Calculated properties

compound & symmetry & system & method & result & experimental value \\
\hline
zircon-type ScVO4 & I41/amd & +3% biaxial strain in the (001) plane & DFT-PBEsol & mean atomic volume 12 Å³/atom & unstrained ScVO4 (I41/amd): volume 11.79 Å³/atom (296 K, diffraction) \\
Cu$_2$HgSiTe$_3$S & #7 & - & DFT-PBEsol & ΔE$_f$ -0.2 eV atom⁻¹ & - \\
InAlAsSb & #26 & on the lattice of InAlPSb & DFT-PBEsol & theoretical smallest direct gap 0.494 eV & - \\
Mg2Sc6O & Fm-3m & - & r2SCAN+D3(BJ)-ATM & theoretical bandgap 0.0 eV & - \\
C$_{20}$H$_8$S$_2$ & #14 & at 2 GPa & rVV10 & theoretical smallest direct gap 1.729 eV & - \\
Zr$_2$V$_2$C$_3$N & #166 & - & DFT-PBEsol & theoretical bandgap 0.0 eV & - \\
VNbMoRu$_3$ intermetallic & #99 & - & DFT (LDA) & density of states within about 0.2 eV of the Fermi energy 1.020 states/eV per atom & - \\
SbNiF$_6$ & #148 & at 6 GPa & DFT-PBEsol & theoretical bandgap 0.0 eV & - \\
calcium magnesium titanium oxide (CaMgTi$_2$O$_6$) & #31 & - & MACE-MPA-0 (machine-learned potential) & mean atomic volume 11 Å³/atom & - \\
WSeTe & #8 & - & rev-vdW-DF2 & theoretical bandgap 0.0 eV & - \\
cadmium mercury zinc telluride (CdHgZnTe$_3$) & #107 & at 1 GPa & DFT-PBEsol & length of lattice vector a 4.144 Å; lattice parameter c 17.60 Å; calculated density 8.366 g cm⁻³; mean nearest-neighbor separation 2.867 Å & - \\
Heusler FeCo2Ge & Fm-3m & -1% biaxial strain in the (001) plane & CHGNet 0.3.0 (machine-learned potential) & strain energy -0.093 meV per atom; mean in-plane stress σ$_∥$ (positive = tensile) 0.120 GPa & - \\